First-principles data

NdSbO4 [C2/c]
functional: HSE06 hybrid DFT
average volume per atom: 13.3 Å³/atom

ZnGa2GeN4 [Pmn21]
functional: r2SCAN+rVV10
average volume per atom: 11.3 Å³/atom

TiCuSi [Pnma]
functional: r2SCAN meta-GGA
average volume per atom: 13.6 Å³/atom

PbAs2O4 [P21/c]
functional: r2SCAN+rVV10
average volume per atom: 16.4 Å³/atom
expt.: volume 16.76 Å³/atom (diffraction)

LaGd15Cu16O48 [R32]
functional: HSE06 hybrid DFT
average volume per atom: 10.9 Å³/atom

SrLa2Sc2O7 [I4/mmm]
functional: r2SCAN meta-GGA
average volume per atom: 14.2 Å³/atom

Cu64S [Fm-3m], treated as non-magnetic
functional: r2SCAN meta-GGA
average volume per atom: 11.6 Å³/atom

Mo2O5 [P4/n]
functional: r2SCAN+U
average volume per atom: 13.7 Å³/atom

ordered Sc0.25Ga0.75N [Cm]
functional: r2SCAN meta-GGA
average volume per atom: 12.1 Å³/atom

KMnO2 [C2/m]
functional: r2SCAN+U
average volume per atom: 13.1 Å³/atom

MgZnS2 [I-42d]
functional: r2SCAN+rVV10
average volume per atom: 20.9 Å³/atom

Mn2Ga3 [Cmmm]
functional: r2SCAN meta-GGA
average volume per atom: 14.7 Å³/atom

CuSc5Se4 [I4/m]
functional: r2SCAN meta-GGA
average volume per atom: 20.1 Å³/atom

ThFe4Co [P-6m2]
functional: r2SCAN meta-GGA
average volume per atom: 15.2 Å³/atom

diamond-cubic Ge [Fd-3m], treated as non-magnetic
functional: r2SCAN meta-GGA
average volume per atom: 22.8 Å³/atom
expt.: Ge (Fd-3m): volume 22.63 Å³/atom (298 K, diffraction)

ScPdZn2 [Fm-3m]
functional: r2SCAN meta-GGA
average volume per atom: 15.4 Å³/atom

Ba24Bi15TaO64 [R3m]
functional: r2SCAN meta-GGA
average volume per atom: 18.5 Å³/atom

Sc2MoO6 [P42/mnm]
functional: r2SCAN meta-GGA
average volume per atom: 11.7 Å³/atom

ReCd11As24 [P2]
functional: r2SCAN+rVV10
average volume per atom: 24.4 Å³/atom

Li4MgSb2 [R3m]
functional: r2SCAN+rVV10
average volume per atom: 20.2 Å³/atom

La3IrO7 [Cmcm]
functional: r2SCAN meta-GGA
average volume per atom: 14.5 Å³/atom

Sr4PbAs4 [P-43n]
functional: r2SCAN+rVV10
average volume per atom: 31.2 Å³/atom

HoNbGe [P4/nmm]
functional: r2SCAN meta-GGA
average volume per atom: 20.9 Å³/atom

RhCu2Zn5 [I4/mmm]
functional: r2SCAN+rVV10
average volume per atom: 12.8 Å³/atom

Sr4SnN4 [P-1]
functional: r2SCAN+rVV10
average volume per atom: 19.1 Å³/atom

CrPt5 [Cmmm]
functional: r2SCAN meta-GGA
average volume per atom: 15.0 Å³/atom

Ca24Co5InO36 [P-3]
functional: r2SCAN+U
average volume per atom: 12.3 Å³/atom

ZrNbO4F [P2221]
functional: r2SCAN+rVV10
average volume per atom: 13.2 Å³/atom

Zr5O2N [C2/c]
functional: DFT-LDA
average volume per atom: 14.3 Å³/atom

AgSbS [Pnma]
functional: r2SCAN meta-GGA
average volume per atom: 27.2 Å³/atom

C-type Dy2O3, treated as non-magnetic
functional: r2SCAN+U
average volume per atom: 14.9 Å³/atom
expt.: Dy2O3 (Ia-3): volume 15.01 Å³/atom (diffraction)

K5P3O10 [C2/c]
functional: r2SCAN+rVV10
average volume per atom: 16.6 Å³/atom